Computed values

* tetragonal SnSiO4 (P-421m), neutral vacancy on the Si sublattice, calculated in a cell of 24 atoms: DFT (r2SCAN) calculated largest energy gap near the Fermi level 2.318 eV, calculated ε(lowest unoccupied) − ε(highest occupied) 0.000 eV
* stannite CCdTS, neutral vacancy on the Cd sublattice, calculated in a cell of 32 atoms: DFT (r2SCAN) (remark: doubtful: the moment doesn't fit the electron count, so bands are partly filled on this k-mesh) calculated largest energy gap near the Fermi level 0.509 eV, calculated ε(lowest unoccupied) − ε(highest occupied) 0.000 eV; vs experiment: undoped Cu2CdSnS4 (tetragonal, I-42m): band gap = 1.4 eV
* monoclinic Ge2SiN4 (Cc), neutral vacancy on the Ge sublattice (site 1 of 2), calculated in a cell of 28 atoms: HSE03 calculated largest energy gap near the Fermi level 1.398 eV, calculated ε(lowest unoccupied) − ε(highest occupied) 1.240 eV, total spin magnetic moment of the cell 4 μB, largest on-site spin moment 0.587 μB
* YSc2InN4 (I-4m2): DFT (LDA) calculated largest energy gap near the Fermi level 0.608 eV, calculated ε(lowest unoccupied) − ε(highest occupied) 0.608 eV
* trigonal SiC (silicon carbide) (P3m1), substitutional B on the C site (site 4 of 5), substituted fraction x = 1/20: revTPSS calculated largest energy gap near the Fermi level 1.072 eV, calculated ε(lowest unoccupied) − ε(highest occupied) 0.000 eV; vs experiment: undoped SiC (4H, P63mc): band gap = 3.26 eV (below 5 K)
* monoclinic MgPbZr2S6 (Pm): HSE06@PBE calculated largest energy gap near the Fermi level 2.531 eV, calculated ε(lowest unoccupied) − ε(highest occupied) 2.531 eV
* rhombohedral YInO3 (yttrium indium oxide) (R32): HSE06@PBE calculated largest energy gap near the Fermi level 3.998 eV, calculated ε(lowest unoccupied) − ε(highest occupied) 3.998 eV; vs experiment: YInO3 (P63cm): band gap = 3.8 eV (powder, diffuse reflectance edge)
* SiP2 (Pbam): hybrid DFT (HSE06) calculated largest energy gap near the Fermi level 1.278 eV, calculated ε(lowest unoccupied) − ε(highest occupied) 1.278 eV; vs experiment: optical gap = 1.89 eV (300 K, optical absorption)
* rhombohedral InGaPAs (R3m), neutral As on the In site, -0.75% biaxial strain in the (0001) plane of the ordered structure, 28-atom supercell: PBE0@PBE calculated largest energy gap near the Fermi level 1.012 eV, calculated ε(lowest unoccupied) − ε(highest occupied) 1.012 eV
* rhombohedral Al2PAs (R3m), neutral P on the Al site (next to 1 As and 3 P), calculated in a cell of 28 atoms: DFT-PBEsol calculated largest energy gap near the Fermi level 0.690 eV, calculated ε(lowest unoccupied) − ε(highest occupied) 0.306 eV
* LiAuI4 (P21/c), neutral I vacancy (2-fold site), 24-atom cell: PBE+D4 calculated largest energy gap near the Fermi level 1.772 eV, calculated ε(lowest unoccupied) − ε(highest occupied) 0.070 eV
* orthorhombic Zr3HfO8 (Amm2), neutral interstitial Li, calculated in a cell of 24 atoms: PW91 calculated largest energy gap near the Fermi level 3.636 eV, calculated ε(lowest unoccupied) − ε(highest occupied) 0.000 eV
* monoclinic La2O3 (lanthana) (C2/m), ε_biaxial = -4.5%, strain plane (11-20): PBEsol0 calculated largest energy gap near the Fermi level 5.679 eV, calculated ε(lowest unoccupied) − ε(highest occupied) 5.679 eV; vs experiment: unstrained La2O3 (P-3m1): band gap = 5.4 eV (single crystal, optical absorption edge)
* Se (P3121), S substituting for Se, 1 in 27: DFT-PBEsol calculated largest energy gap near the Fermi level 0.364 eV, calculated ε(lowest unoccupied) − ε(highest occupied) 0.364 eV; vs experiment: undoped Se (hexagonal selenium, P3121): band gap = 1.8 eV (quoted experimental value)
* ScAl5N6 (R3), neutral Al vacancy (site 2 of 3), 24-atom cell: DFT-PBE calculated largest energy gap near the Fermi level 2.890 eV, calculated ε(lowest unoccupied) − ε(highest occupied) 0.000 eV
* rhombohedral Sc2O3 (scandia) (R-3c): DFT-PBE calculated largest energy gap near the Fermi level 4.181 eV, calculated ε(lowest unoccupied) − ε(highest occupied) 4.181 eV; vs experiment: Sc2O3 (cubic, Ia-3): band gap = 6.0 eV
* kesterite-type CZGSe: PBEsol+U calculated largest energy gap near the Fermi level 0.342 eV, calculated ε(lowest unoccupied) − ε(highest occupied) 0.342 eV; vs experiment: band gap = 1.38 eV (powder, diffuse reflectance)
* orthorhombic HfSnO4 (Cmmm), substitutional Y on the Hf site, 1-in-4 doping, with -0.8% equibiaxial strain parallel to (010), a {110} plane of the underlying tetragonal lattice: DFT-PBEsol calculated largest energy gap near the Fermi level 2.693 eV, calculated ε(lowest unoccupied) − ε(highest occupied) 0.000 eV
* cotunnite-type calcium hydride: B3LYP calculated largest energy gap near the Fermi level 4.751 eV, calculated ε(lowest unoccupied) − ε(highest occupied) 4.751 eV
* stishovite (silicon dioxide), substitutional Hf on the Si site, substituted fraction x = 1/8: HSE03 calculated largest energy gap near the Fermi level 5.576 eV, calculated ε(lowest unoccupied) − ε(highest occupied) 5.576 eV; vs experiment: undoped SiO2 (P42/mnm): optical gap = 8.75 eV (single crystal, 290 K, optical absorption threshold)
* trigonal Ge2As2Te5 (P-3m1), neutral vacancy on the Ge sublattice, calculated in a cell of 36 atoms: HSEsol calculated largest energy gap near the Fermi level 0.686 eV, calculated ε(lowest unoccupied) − ε(highest occupied) 0.000 eV
* cubic Ge3N4 (germanium(IV) nitride) (I-43d), neutral vacancy on the Ge sublattice, calculated in a cell of 28 atoms: DFT-PBE calculated largest energy gap near the Fermi level 0.839 eV, calculated ε(lowest unoccupied) − ε(highest occupied) 0.096 eV
* tetragonal Hf2GeSiO8 (I-4m2): HSE06@PBE calculated largest energy gap near the Fermi level 6.811 eV, calculated ε(lowest unoccupied) − ε(highest occupied) 6.811 eV
* monoclinic Ca2WMoO8 (C2), substitutional Y on the Ca site (site 1 of 2), substituted fraction x = 1/4: DFT-PBE calculated largest energy gap near the Fermi level 3.400 eV, calculated ε(lowest unoccupied) − ε(highest occupied) 0.000 eV